{"formula": "sodium bismuth sulfide (NaBiS₂)", "sg": "R3̄m, #166", "case": "(0001)-plane biaxial strain: -1.6%", "experiment": "NaBiS2 (alloy, Fm-3m): band gap 1.4 eV (nanostructure, optical absorption)", "xc": "DFT-PBE", "theoretical band gap [eV]": 1.53}
{"formula": "Sn₂SiGeO₈", "sg": "Pmmm, #47", "case": "uniaxial strain ∥ [100]: +0.5%", "xc": "r2SCAN+D3(BJ)", "theoretical band gap [eV]": 1.78}
{"formula": "Bi2SiWO8", "sg": "Pm", "xc": "PBE0@PBE", "theoretical band gap [eV]": 3.76}
{"formula": "BiAlO₃", "sg": "R3m, #160", "case": "(0001)-plane biaxial strain: +0.5%", "xc": "DFT-PBEsol", "theoretical band gap [eV]": 2.45}
{"formula": "Zr₂Pd₃AlCl₂", "sg": "I4̄m2, #119", "xc": "DFT (LDA)", "theoretical band gap [eV]": 0.00}
{"formula": "In3GaTe4", "sg": "I422", "case": "+3% biaxial strain in the (110) plane, other dimensions held", "xc": "DFT-r2SCAN", "theoretical band gap [eV]": 0.44}
{"formula": "lutetium tantalate (LuTaO₄)", "sg": "P4̄m2, #115", "case": "under 1.5 GPa pressure", "xc": "revPBE", "theoretical band gap [eV]": 1.96}
{"formula": "SnGe₂Se₃", "sg": "Cm, #8", "case": "(001)-plane biaxial strain: +1.6%", "xc": "HSE06@PBE", "theoretical band gap [eV]": 0.45}
{"formula": "cubic BTO", "sg": "Pm3̄m, #221", "case": "uniaxial strain ∥ [110]: -2.4%", "experiment": "unstrained BaTiO3 (Pm-3m): band gap 3.41 eV (thermal gap from high-temperature equilibrium conductivity (above 600 C), conductivity minimum vs PO2)", "xc": "GW (G0W0@PBE)", "theoretical band gap [eV]": 2.96}
{"formula": "TaNbMo₂P₄", "sg": "Amm2, #38", "case": "(001)-plane biaxial strain: -1.5%", "xc": "DFT-PBEsol", "theoretical band gap [eV]": 0.00}
{"formula": "Sr2GaNbO6", "sg": "P4/mmm", "case": "+1.2% shear strain between [100] and [001]", "experiment": "unstrained Sr2GaNbO6 (I4/m): band gap 3.8 eV (powder, diffuse reflectance)", "xc": "HSE06@PBE", "theoretical band gap [eV]": 2.83}
{"formula": "cubic LaAlO3", "sg": "Pm-3m", "experiment": "LaAlO3 (amorphous): band gap 5.6 eV", "xc": "DFT-HSE06", "theoretical band gap [eV]": 4.84}
{"formula": "PbCdBr₄", "case": "atomically thin sheet, under an in-plane biaxial strain of +0.5%", "xc": "GLLB-SC", "theoretical band gap [eV]": 4.75}
{"formula": "GaAlO3", "sg": "R-3", "case": "at 4 GPa", "experiment": "GaAlO3 (alloy, R-3c): band gap 6.45 eV (film, XPS energy-loss onset)", "xc": "PBE0@PBE", "theoretical band gap [eV]": 6.42}
{"formula": "InAlPAs", "sg": "R3m, #160", "xc": "DFT-PBEsol", "theoretical band gap [eV]": 0.89}
{"formula": "hafnium germanate (HfGeO₄)", "sg": "P4̄m2, #115", "xc": "WC", "theoretical band gap [eV]": 1.10}
{"formula": "Li₈HfO₆", "sg": "R3̄, #148", "xc": "PBE+U", "theoretical band gap [eV]": 5.31}
{"formula": "NbVN₂", "sg": "Pmm2, #25", "case": "-1.5% [100] uniaxial strain, lateral dimensions fixed", "xc": "DFT-PBEsol", "theoretical band gap [eV]": 0.00}
{"formula": "In₂AlSbAs₂", "sg": "P3m1, #156", "case": "(0001)-plane biaxial strain: +1.6%", "xc": "PBE0", "theoretical band gap [eV]": 0.00}
{"formula": "Pb₂ZrSnO₆", "sg": "P4mm, #99", "xc": "HSE03", "theoretical band gap [eV]": 3.27}
{"formula": "Ba4InNbO8", "sg": "C2/m", "case": "at 12 GPa", "xc": "GLLB-SC", "theoretical band gap [eV]": 4.00}
{"formula": "YInGa₂O₆", "sg": "R3, #146", "xc": "HSE03", "theoretical band gap [eV]": 3.51}
{"formula": "alpha-sodium metaaluminate", "case": "(0001)-plane biaxial strain: -2.4%", "xc": "GW (G0W0@PBEsol)", "theoretical band gap [eV]": 7.67}
{"formula": "hexagonal diamond (carbon)", "experiment": "C (diamond, Fd-3m): band gap 5.45 eV (undoped)", "xc": "B3PW91", "theoretical band gap [eV]": 5.25}
{"formula": "PbSnO₂", "case": "atomically thin sheet", "xc": "DFT-HSE06", "theoretical band gap [eV]": 3.28}
{"formula": "Pb₂ZrHfO₆", "sg": "P4mm, #99", "xc": "DFT-PBE", "theoretical band gap [eV]": 2.20}
{"formula": "InGaNSb", "sg": "Pmm2, #25", "xc": "AM05", "theoretical band gap [eV]": 0.00}
{"formula": "Mn5Co3Pt2", "sg": "P4/mmm", "xc": "rev-vdW-DF2", "theoretical band gap [eV]": 0.00}
{"formula": "Pb₂Zn₃S₄Se", "sg": "R3m, #160", "xc": "DFT-PBEsol", "theoretical band gap [eV]": 0.42}
{"formula": "Ga₈As₅Sb₃", "sg": "Cm, #8", "case": "uniaxial strain ∥ [001]: +1.5%", "xc": "PBE+D3", "theoretical band gap [eV]": 0.00}
{"formula": "FeCo₂Ni", "sg": "P4/mmm, #123", "case": "+2% [100] uniaxial strain, lateral dimensions fixed", "xc": "DFT-PBE", "theoretical band gap [eV]": 0.00}
{"formula": "ScGe₂SbSe₅", "case": "atomically thin sheet", "xc": "DFT-HSE06", "theoretical band gap [eV]": 0.96}